Calculated properties

| compound | symmetry | system | observed | functional | calculated band gap [eV] |
|---|---|---|---|---|---|
| Cl6 Rb2 Zr1 | R-3, #148 | +1.2% biaxial strain parallel to (11-20) | - | HSEsol | 4.78 |
| Ca1 Pd2 Zr1 | P4/mmm, #123 | - | - | HSEsol | 0.00 |
| Cd1 Rh5 | P4/mmm, #123 | +2.4% strain along the [110] axis, no transverse cell relaxation | - | DFT (r2SCAN) | 0.00 |
| Sb1 Se2 Y3 | Immm, #71 | - | - | hybrid DFT (HSE06) | 0.00 |
| SnIn4Se7 | P-3m1 | - | - | HISS | 0.00 |
| PbSb2O6-type CaSb2O6 | - | (0001)-plane biaxial strain: -4.5%, cell clamped out of plane | unstrained CaSb2O6 (P-31m): band gap = 5.0 eV (powder, optical) | HSE06@PBE | 5.60 |
| C6 Si5 Zr1 | R3, #146 | lattice fixed to that of TiSi5C6 | - | MS1 | 1.47 |
| P1 Pd5 Sc1 | P4/mmm, #123 | - | - | HSE12s+SOC | 0.00 |